DFT results

PET-OMat-S (machine-learned potential) predicts that KAgMnS2 (#119) (remark: not the ground state) has a V/N of 23.5 Å³ per atom.

In the lab, Pd (Fm-3m) shows a volume of 14.75 Å³/atom (diffraction). GFN1-xTB (tight binding) gives Pd a V/N of 15.8 Å³ per atom.

DFT (PBE) predicts that Ga5AlN6 (P31m) (+2% uniaxial strain along [11-20]) has a V/N of 11.7 Å³ per atom.

In the lab, RbAgO (I4/mmm) shows a volume of 23.74 Å³/atom (diffraction). PET-MAD-S 1.6 (machine-learned potential) predicts that RbAgO (#139) (started as I-4) has a V/N of 24.3 Å³ per atom.

PET-OMat-S (machine-learned potential) predicts that Rb2Cd2Cl3I3 (P-4m2) has a V/N of 36.7 Å³ per atom.

DFT (PBE) predicts that CdSnO3 (#8) (+2% biaxial strain in the (100) plane) has a V/N of 13.6 Å³ per atom.

RPBE predicts that ScInN2 (#8) has a V/N of 15.7 Å³ per atom.

In experiments on Li2AuSn (F-43m), the volume is 16.68 Å³/atom (diffraction). PET-MAD-S 1.6 (machine-learned potential) gives Li2AuSn (#216) a V/N of 17.0 Å³ per atom.

PET-OMat-S (machine-learned potential) predicts that Ag12Sn3Sb (#25) has a V/N of 19.6 Å³ per atom.

MACE-MPA-0 (machine-learned potential) gives WMoAl10 (P312) (+1% uniaxial strain along [11-20]) a V/N of 15.2 Å³ per atom.

DFT-LDA predicts that Pb4C3Ge (#156) has a V/N of 19.7 Å³ per atom.

DFT (PBEsol) gives HfTaN2 (C2) a V/N of 10.9 Å³ per atom.

Experimentally, unstrained AgAlTe2 (I-42d) has a volume of 29.31 Å³/atom (diffraction). rev-vdW-DF2 gives AgAlTe2 (#122) (+0.8% biaxial strain in the (001) plane) a V/N of 31.4 Å³ per atom.

MACE-MPA-0+D3(BJ) (machine-learned potential) predicts that Pb3ZrTi2O9 (#6) (-1% uniaxial strain along [010]) has a V/N of 13.6 Å³ per atom.

DFT (PBEsol) gives ZrTaC2 (R-3m) a V/N of 11.8 Å³ per atom.

PET-OMAD-S (machine-learned potential) predicts that Hg3STe2 (P3m1) (+0.75% uniaxial strain along [0001]) has a V/N of 31.5 Å³ per atom.

Measurements on K2NaGaP2 (Ibam) find a volume of 25.56 Å³/atom (diffraction). DFT (PBE) predicts that K2NaGaP2 (Ibam) has a V/N of 26.1 Å³ per atom.

DFT (PBEsol) gives BaSr2Hf3O9 (#164) a V/N of 14.1 Å³ per atom.

DFT (PBEsol) predicts that Na2NiGeO4 (P-3m1) has a V/N of 12.7 Å³ per atom.

PBE+D3(BJ) predicts that W2MoReS8 (#8) (+1% biaxial strain in the (100) plane) has a V/N of 17.5 Å³ per atom.

MACE-MPA-0 (machine-learned potential) predicts that Sn4SiGe5 (#44) (-1.5% uniaxial strain along [010]) has a V/N of 27.3 Å³ per atom.

PET-MAD-S 1.6+D3(BJ) (machine-learned potential) gives Sb4Se3Te3 (#31) a V/N of 30.6 Å³ per atom.

DFT (PBEsol) predicts that Pt2GeSi (Pmma) has a V/N of 15.0 Å³ per atom.

PET-OMat-S (machine-learned potential) predicts that Cd3MgCo2O6 (#157) (remark: not the ground state) has a V/N of 14.6 Å³ per atom.